DFT results

compound & symmetry & functional & cell volume per atom [Å³ per atom] & expt. \\
\hline
LaSiZn & No. 187 & r2SCAN+SOC & 22.6 & - \\
FGaSe & No. 58 & rev-vdW-DF2 & 19.6 & - \\
ordered WTe1.25S0.75 & No. 8 & optPBE-vdW & 24.1 & - \\
Ag2Mg3Rh & No. 164 & PBEsol & 16.5 & - \\
HgSeSn & No. 156 & HSE06 & 29.9 & - \\
hcp Co & P63/mmc & SevenNet-0 (machine-learned potential) & 10.8 & volume = 11.08 Å³/atom (diffraction) \\
NbO6SnTa & No. 8 & r2SCAN & 14.9 & - \\
AgCuLiTaTe4 & No. 16 & HSE06 & 32.2 & - \\